Calculated properties

According to r2SCAN, Ge2ON2 in C2/m has a mean atomic volume of 10.2 Å3/atom. Measurements on Ge2ON2 (Cmc21) find a volume of 13.68 Å³/atom (diffraction).
According to r2SCAN, hexagonal BaGa₂MoS₆ in P6₃/mcm has a mean atomic volume of 24.9 Å3/atom.
At the r2SCAN level, Cd3(BO3)2 in R-3c shows a mean atomic volume of 11.3 Å3/atom. When Cd3(BO3)2 (Pnnm) is measured, the volume is 11.70 Å³/atom (290 K, diffraction).
According to r2SCAN+U, triclinic Cu₂CoScO₅ in P-1 has a mean atomic volume of 11.0 Å3/atom.